At the DFT (PBEsol) level, Ca2PdAu3In2 [P3m1] (pressure: 1 GPa) shows a theoretical energy band gap of 0.0 eV.
According to DFT (PBEsol), Pb2MnNSb [P4/mmm] (at the lattice parameters of Pb2CaNSb) has a D(E) averaged from about 0.2 eV below to about 0.2 eV above EF of 0.441 states/eV per atom, a spin polarization near the Fermi level of -14.35 % and a max. atomic spin moment ms of 4.235 μ_B.
At the DFT (PBEsol) level, Hf3TiN2 [Amm2] shows a mean atomic volume of 14 A^3/atom.
At the HISS level, CoCu8 [I4/mmm] shows a theoretical energy band gap of 0.0 eV.
At the HSE06 hybrid DFT level, NiAl4 [I4/m] shows a theoretical energy band gap of 0.0 eV.
According to DFT (PBEsol), MoAgPt [Cmmm] has a Debye temperature derived from elastic moduli of 323.7 K.
At the optB88-vdW level, Ta3MnFe2 [P4/mmm] (remark: doubtful) shows a D(E) averaged from about 0.2 eV below to about 0.2 eV above EF of 0.635 states/eV per atom and a max. atomic spin moment ms of 1.065 μ_B.
At the TASK level, C10H3Br2Cl2IN2 [P1] shows a theoretical energy band gap of 3.7 eV.
At the r²SCAN+D3(BJ) level, YAlCl6 [C2] (+2% biaxial strain parallel to (001)) shows a mean atomic volume of 27 A^3/atom.
According to WC, Ag2CoAl3 [P3m1] (remark: doubtful) has a D(E) averaged from about 0.2 eV below to about 0.2 eV above EF of 0.545 states/eV per atom.
According to MGGAC, Ag2HgGeS2Se2 [Fmm2] (remark: doubtful) has a hole effective mass mh* harmonically averaged over directions of 0.855 m₀.
According to DFT (PBEsol), InSbS2 [P4/mmm] (remark: doubtful: the k-mesh, or the interpolation on it, may be too coarse) has a Hill-averaged shear modulus GH of 18.17 GPa, a Young's modulus E in the Hill approximation of 49.98 GPa, a C11 of 84.69 GPa, a C13 of 43.83 GPa and a C33 of 140.5 GPa.
According to PBEsol+SOC, URh2Sn2 [I4/mmm] (remark: not the ground state) has a D(E) averaged from about 0.4 eV below to about 0.4 eV above EF of 1.545 states/eV per atom, a max. atomic spin moment ms of 2.042 μ_B and a largest magnitude of the atomic orbital moment μL of 3.528 μ_B.
At the DFT (PBEsol) level, HfTiSi4 [F222] (+1.2% biaxial strain parallel to (001)) shows a D(E) averaged from about 0.2 eV below to about 0.2 eV above EF of 0.349 states/eV per atom and a direction-averaged in-plane stress σip (positive for tension) of 3.736 GPa.
According to SevenNet-0 (machine-learned potential), Ce2Ir3PdSi4 [P-4m2] has a Hill-averaged shear modulus GH of 31.43 GPa, a Young's modulus E in the Hill approximation of 88.51 GPa, a C11 of 191.7 GPa, a C12 of 129.1 GPa, a C13 of 146.1 GPa and a C33 of 238.3 GPa.
According to SG4, Cd3ZnS4 [C2/m] has a theoretical energy band gap of 0.2 eV.
At the DFT (PBEsol) level, VMnCoPt [Pmmm] (remark: doubtful) shows a mean atomic volume of 12 A^3/atom.
According to DFT (PBEsol), SrEu4Mg [P4/mmm] (remark: without LO-TO splitting) has an ω_max(Γ) of 186 cm^-1.
According to r²SCAN+rVV10, copper metasilicate [Pmma] (-1.6% biaxial strain parallel to (001)) (remark: not the ground state) has a magnetic moment of 0.2 μB/atom.
According to SevenNet-0 (machine-learned potential), neptunium tetrafluoride [I4_1/amd] (remark: doubtful: it relaxed to a cell whose proportions differ from the given one's by over 8%) has an E_f of -3.3 eV/atom.
At the rSCAN level, CsBH2F2 [P-4m2] (Pmm2-ordered, unlike-pair fraction 0%) (remark: doubtful: it includes the strain energy of another functional's geometry) shows an E_f of -1.8 eV/atom.
According to PBEsol+DMFT, Fe5Pt3 [P4/mmm] has a largest local d moment surviving at long times in the paramagnet of 2.290 μ_B and a maximum short-time (τ = 0) d-shell moment of 2.647 μ_B.
According to r2SCAN meta-GGA, CaMgTeSO8 [P3m1] has a CBM effective mass of 0.59 m₀.
At the DFT (PBEsol) level, Ba2YNbO6 [Fm-3m] (+0.8% biaxial strain in the (001) plane) shows a theoretical energy band gap of 3.0 eV. Measurements on unstrained Ba2YNbO6 (Fm-3m) find a band gap of 3.8 eV (powder, diffuse reflectance).
According to r2SCAN meta-GGA, Co4NiCu [P-6] has a magnetic moment of 1.4 μB/atom.
At the rVV10 level, C12H11Cl3CoN6 [P-1] shows a max. atomic spin moment ms of 2.348 μ_B.
At the DFT (PBEsol) level, Mg4GaPb5 [P4/mmm] shows a D(E) averaged from about 0.2 eV below to about 0.2 eV above EF of 0.431 states/eV per atom.
According to DFT (PBEsol), KIn2TiCl6 [R3] (uniaxial ε_[1-100] = -3%, ε⊥ = 0) has a theoretical energy band gap of 0.0 eV.
At the PET-MAD-S 1.6 (machine-learned potential) level, Ge2Pb7C3 [Cm] shows a lowest Γ-point phonon frequency excluding acoustic modes (imaginary reported as negative) of 25.61 cm^-1.
At the DFT (PBEsol) level, Zr3NbAl2C2 [P3m1] (remark: without LO-TO splitting) shows an ω_max(Γ) of 601 cm^-1.
At the r²SCAN+D3(BJ) level, C38H22 [P21/c] (at 2 GPa) (remark: without LO-TO splitting) shows an ω_max(Γ) of 3245 cm^-1.
According to OFR2, silicon ditelluride [Pa-3] has a mean atomic volume of 26 A^3/atom.